Calculated properties

[HSE06+D3] FeO4 (C2/c), at 1.5 gigapascals (remark: doubtful: two programs disagree under rev-vdW-DF2): b-axis lattice constant = 4.198 Å, c lattice constant = 8.023 Å, average nearest-neighbour interatomic distance = 1.571 Å, Fe-site bond length averaged over the 4 nearest neighbours = 1.571 Å
[DFT (r2SCAN)] CaTeF6 (C2/m): b-axis lattice constant = 6.133 Å, density = 3.076 g/cm3, conventional unit cell angle β = 125.2 degrees
[r2SCAN+D3(BJ)] C24H22N2O4 (P-1) (remark: doubtful: two programs disagree under rVV10): b-axis lattice constant = 6.090 Å
[DFT (r2SCAN)] AgC2N3 (Cmcm), [001] axis strained uniaxially by -1%: b-axis lattice constant = 6.088 Å, c lattice constant = 15.94 Å, density = 3.362 g/cm3, average nearest-neighbour interatomic distance = 1.334 Å, minimum first-shell distance around Ag = 2.055 Å, first-shell Ag bond distance (max.) = 2.055 Å
[r2SCAN+D3(BJ)] C22H14N2 (P21/c), at 2 gigapascals (remark: doubtful: two programs disagree under rVV10): b-axis lattice constant = 5.037 Å
[r2SCAN+D3(BJ)] C34H42N6NiS4 (P-1): b-axis lattice constant = 8.159 Å, c lattice constant = 15.86 Å, density = 1.371 g/cm3, average nearest-neighbour interatomic distance = 1.165 Å, minimum first-shell distance around Ni = 2.141 Å, first-shell Ni bond distance (max.) = 2.158 Å
[r2SCAN+D3(BJ)] C16H30Si2 (P-1), at 1.5 gigapascals (remark: doubtful: two programs disagree under rVV10): b-axis lattice constant = 8.425 Å, dilatation ΔV/V = -11.23 %; vs experiment: C16H30Si2 (P-1): a = 6.363, b = 8.963, c = 9.157 Å (single crystal, 178 K, single-crystal X-ray diffraction, on the paper's own axes)
[DFT (r2SCAN)] AgCu2O4 (Imma), -1% biaxial strain in the (010) plane: b-axis lattice constant = 10.17 Å, c lattice constant = 5.798 Å, density = 5.679 g/cm3, average nearest-neighbour interatomic distance = 1.879 Å, minimum first-shell distance around Cu = 1.853 Å, first-shell Cu bond distance (max.) = 1.859 Å
[r2SCAN+D3(BJ)] C5H4N2O2 (P21/m) (remark: doubtful: two programs disagree under rVV10): b-axis lattice constant = 6.028 Å; vs experiment: a = 6.008, b = 6.352, c = 7.483 Å (single crystal, 293 K, single-crystal X-ray diffraction, on the paper's own axes)
[DFT-PBEsol] CuAuK2Se2 (C2/m) (remark: doubtful): b-axis lattice constant = 4.796 Å
[r2SCAN+D3(BJ)] C7H7ClO4 (P-1): b-axis lattice constant = 8.103 Å, c lattice constant = 12.96 Å, density = 1.671 g/cm3, average nearest-neighbour interatomic distance = 1.147 Å, minimum first-shell distance around H = 0.973 Å, first-shell H bond distance (max.) = 1.083 Å; vs experiment: a = 3.729, b = 8.243, c = 13.056 Å (single crystal, 120 K, single-crystal diffraction, on the paper's own axes)
[DFT-PBEsol] BaSrO4 (C2/m), at 16 GPa: b-axis lattice constant = 4.957 Å, c lattice constant = 4.957 Å, density = 6.141 g/cm3, average nearest-neighbour interatomic distance = 1.792 Å, minimum first-shell distance around Ba = 2.450 Å, first-shell Ba bond distance (max.) = 2.585 Å
[DFT (r2SCAN)] AlCuAgPt (Pmmm), biaxial ε∥ = +1.6%, (001) plane: b-axis lattice constant = 3.961 Å, c lattice constant = 4.080 Å, density = 11.20 g/cm3, average nearest-neighbour interatomic distance = 2.680 Å, minimum first-shell distance around Ag = 2.680 Å, first-shell Ag bond distance (max.) = 2.843 Å
[r2SCAN+D3(BJ)] C8H10N2 (P21/c) (remark: doubtful: two programs disagree under rVV10): b-axis lattice constant = 6.750 Å
[r2SCAN+D3(BJ)] SnF4 (C2/c) (remark: doubtful): b-axis lattice constant = 4.868 Å
[r2SCAN+D3(BJ)] AgF2 (Immm), biaxial ε∥ = +1.5%, (010) plane (remark: doubtful): b-axis lattice constant = 4.346 Å, lattice strain Δd/d0 of the (010) planes = -2.175 %